Bi4Ti3O12 (R3) by DFT-r2SCAN => calculated smallest valence-to-conduction band separation at the same k-point 3.12 eV
HgI2 (P-3m1) by r2SCAN+rVV10 => maximum eigenvalue of the hole effective-mass tensor 2.18 m₀, energy separation between the highest and second-highest valence bands at the VBM k-point 0.00 eV, closest approach in energy of the next band to the lowest conduction band in the vicinity of the CBM 3.52 eV, minimum energy spacing between the highest and second-highest valence bands near the band edge 0.00 eV, mean conduction-band effective mass parallel to the layers 0.42 m₀ [measured: HgI2 (phase not stated): hole mass = 1.025 m_e (in the basal plane, polaron mass, at 5 K or lower, cyclotron resonance)]
cobalt aluminum telluride CoAl₃Te (P4/nmm, No. 129) by r2SCAN+rVV10 => net magnetization 0.00 μ_B/atom
intermetallic KMnBi (P4/nmm, No. 129) by DFT-HSE06 => calculated smallest valence-to-conduction band separation at the same k-point 1.20 eV
infinite-layer FeSrO₂ by r2SCAN+rVV10 => energy change from FM to the most stable non-FM ordering -135 meV per magnetic atom
niobium vanadium nitride Nb₂VN₅ (Cmcm, No. 63) by DFT-r2SCAN => V/N 12.1 A^3/atom
NbOI₂ (C2, No. 5) by r2SCAN+rVV10 => static dielectric constant κ 13.8
potassium copper thorium sulfide K₂Cu₂ThS₄ (C2/m, No. 12) by DFT-HSE06 => calculated smallest valence-to-conduction band separation at the same k-point 1.95 eV [measured: band gap = 2.17 eV (optical measurement)]
AgMgVO4 (Cmcm) by r2SCAN+rVV10 => theoretical density 4.91 g/cm3, energy relative to competing phases 22 meV per atom, cohesive energy of the solid 5.29 eV/atom
Cs4ZrTe3Se (R3c) by r2SCAN+rVV10 with independent particles and HSE06's gap, at 589 nm => birefringence at 589 nm (if below the direct band gap) 0.080, n at 589 nm (for ħω < direct Eg) 2.29
K₂HfB₂O₆ (P3̄m1, No. 164) by DFT-HSE06 => calculated smallest valence-to-conduction band separation at the same k-point 5.77 eV, calculated Eg (with SOC) 5.77 eV
gallium aluminum bismuth antimonide GaAlBiSb (R3m, No. 160) by r2SCAN+rVV10 => ΔEf -0.08 eV/atom